Computed values

Compound  Symmetry  System  Method  Atomic volume [Å^3/atom]  measured
γ-Co$_{2}$SiO$_{4}$  -  -  rigid-ion Morse (force field)  10  Co2SiO4 (Pnma): volume = 10.51 Å³/atom (2 K, diffraction)
Ba$_{3}$ZrTi$_{2}$O$_{9}$  P$\bar{3}$m1, no. 164  -  MACE-MPA-0 (machine-learned potential)  14  -
CsCl-type NiBe  -  -  DFT-PBE  9  -
SnHfSiO$_{6}$  P2, no. 3  -  DFT (LDA)  20  -
Sb4Se3Te3  Pm  -2% uniaxial strain along [100]  PET-OMAD-S+D3(BJ) (machine-learned potential)  27  -
Au2AgSn  Amm2  +4.5% uniaxial strain along [001]  r²SCAN+D3(BJ)  19  -
ordered Ga$_{0.5}$Al$_{0.5}$As  P3m1, no. 156  pressurized to 20 GPa  PBE+D3  19  -
SnGa$_{4}$Se$_{7}$  Pc, no. 7  -1% [001] uniaxial strain  PET-OMAD-S (machine-learned potential)  26  unstrained SnGa4Se7 (Pc): volume = 26.25 Å³/atom (293 K, diffraction)
Ta$_{2}$Ga$_{3}$  P4/m, no. 83  -  PET-OMat-S (machine-learned potential)  17  -
ordered MgS$_{0.5}$Te$_{0.5}$  P6$_{3}$mc, no. 186  -  PBEsol+D3(BJ)  27  -
CSi$_{3}$  P3m1, no. 156  -0.5% [0001] uniaxial strain  PET-OMAD-S (machine-learned potential)  14  -
CaSnO$_{2}$  P4mm, no. 99  -  optB88-vdW  18  -
NdMn6Pb6  Immm  -  DFT-PBE  22  -
HfNbTiO$_{6}$  Imm2, no. 44  -  DFT-r2SCAN  10  -
Cd4SnS3Te2  I4mm  -  DFT (LDA)  23  -
Hf$_{3}$SnO$_{8}$  Pmm2, no. 25  -  DFT-PBEsol  11  -
ordered Ga$_{0.5}$Al$_{0.5}$Sb  P3m1, no. 156  -  r²SCAN+D4  29  -
HfMoSi  Pnma, no. 62  -  DFT-PBEsol  16  -
ordered Hf$_{0.125}$Zr$_{0.875}$N  C2/m, no. 12  -2.25% (001) biaxial strain  DFT-PBEsol  11  -
Si$_{6}$C$_{5}$Ge  P3m1, no. 156  -  DFT (LDA)  12  -
Rb$_{2}$Sn$_{2}$O$_{3}$  R$\bar{3}$m, no. 166  -0.5% (0001) biaxial strain  DFT-PBE  24  unstrained Rb2Sn2O3 (R-3m): volume = 23.07 Å³/atom (diffraction)
ordered Hf$_{0.25}$Zr$_{0.75}$O$_{2}$  Pmm2, no. 25  +3% (010) biaxial strain  DFT-PBE  12  -
ZnSnO3  C2/m  +3% uniaxial strain along [001]  MACE-MPA-0 (machine-learned potential)  13  -
NdTaO4  P2/c  -1% biaxial strain in the (010) plane  PET-OMat-S (machine-learned potential)  13  unstrained NdTaO4 (C2/c): volume = 13.12 Å³/atom (diffraction)
Ga3AlN3Sb  P3m1  -  MACE-MPA-0 (machine-learned potential)  15  -
HfWSe5  I4mm  at 1 GPa  PET-OMat-S (machine-learned potential)  40  -
TiMo$_{3}$S$_{4}$Te$_{4}$  P3m1, no. 156  -  rVV10  22  -
body-centered cubic Na  -  -  DFT-PBEsol  36  volume = 37.71 Å³/atom (5 K, diffraction)
BiSbSeTe$_{2}$  Cm, no. 8  -3% (001) biaxial strain  PET-OMat-S+D3(BJ) (machine-learned potential)  30  -
PbGe2SiO8  C2  +0.5% uniaxial strain along [100]  DFT-PBE  16  -
Zn4SSe3  R3m  -  DFT-PBEsol  22  -
ordered Sn$_{0.875}$Si$_{0.125}$  P3m1, no. 156  -0.75% (0001) biaxial strain  DFT-r2SCAN  33  -